Computed values

[vdW-DF-cx] 1T-niobium ditelluride [P3̄m1]: cell volume per atom = 25.7 Å³/atom [measured: NbTe2 (C2/m): volume 26.20 Å³/atom (diffraction)]
[strained cells' stresses (r²SCAN)] ordered Sn₀.₅Ge₀.₅Te [R3m]: P-wave modulus M as provided to AMSET = 34 GPa
[hybrid DFT (HSE06)] B₂BaC₈ [C2/c]: computed band gap = 0.51 eV
[r²SCAN with spin-orbit coupling, by independent particles and with the shift to r²SCAN's gap, at long wavelengths] Ca₃Cu₂Mg₂Sb₄ [P3̄m1], gap: own, wavelength: 589, thickness: 500: zero-frequency IPA refractive index n(0) including spin–orbit interaction = 3.45, long-wavelength birefringence in the independent-particle approximation with spin-orbit coupling = 0.172
[r²SCAN+rVV10] AgCu₂TaTe₄ [P4̄2m]: density = 6.96 g/cm³, energy relative to the most stable decomposition products = -6 meV/atom, crystal binding energy relative to isolated atoms = 4.00 eV per atom
[DFT (r2SCAN)] Ag3Au3In [Cm]: spin polarization P of the electric current (P < 0 for minority spin) = 0.00 %, min. plasma freq. over all directions = 6.88 eV, maximum plasma frequency over all directions = 7.97 eV, resistivity–mean free path product = 11.3 10⁻¹⁶ Ω m², ρλ along the best axis = 9.8 10⁻¹⁶ Ω m², highest ρλ among the transport axes = 13.1 10⁻¹⁶ Ω m²
[PBE0] BaCaSiO3(CN2) [Cc]: magnetic moment = 0.00 μ_B/atom
[DFT (r2SCAN)] O₂₇Pt₈Y₈ [P4̄m2]: density = 8.49 g/cm³, energy relative to the most stable decomposition products = 135 meV/atom, crystal binding energy relative to isolated atoms = 5.74 eV per atom, D(E_F) = 0.22 per eV per atom
[DFT (r2SCAN)] AlIrSc [Cmcm], (021) slab: specific surface energy = 1.59 J/m^2
[r²SCAN+rVV10] ordered KAs₀.₅P₀.₅ [P2₁2₁2₁]: computed direct band gap = 1.19 eV
[r²SCAN, for one domain at 0 K] LiVO3 [Cc]: absolute c-axis piezoelectric strain coefficient d_33 = 1.0 pC/N
[DFT (r2SCAN)] C₅NNb₆ [C2/m]: computed band gap = 0.00 eV
[phonons alone in r²SCAN, at 300 K] Li3Pd4Be16Al [R3m]: electron mean free path λ at 300 K (r2SCAN, with any SOC correction) = 12.0 nm, resistivity due to electron-phonon scattering at 300 K = 26.13 micro-ohm cm
[Boltzmann equation in r²SCAN+U, with Ba's mass set to 300] BaLu₂MnO₅ [Pnma], temperature: 300, mass of: Ba, mass: 300.0: r2SCAN+U BTE mode-averaged phonon linewidth normalized by frequency at 300 K with mass substitution on one element = 2.93 %, interband tunnelling share of the lattice thermal conductivity at 300 K (Boltzmann equation, r²SCAN+U, modified mass for one element) = 16.84 %, relative contribution of four-phonon processes to the scattering of heat-carrying modes at 300 K, from the r²SCAN+U Boltzmann transport equation with the atomic mass of one element modified = 6.6 %, mean free path above which phonons carry half of the heat at 300 K (Boltzmann transport equation, r²SCAN+U, altered mass for one element) = 35.3 nm
[DFT (r2SCAN)] CaPd5 [P6/mmm]: computed band gap = 0.00 eV
[DFT (r2SCAN)] W2N [P63/mmc]: shear modulus = 141 GPa, Young modulus = 376 GPa [measured: W2N (fcc, Fm-3m): Young's modulus 388 GPa (N-deficient film, residual compressive stress 1.78 GPa)]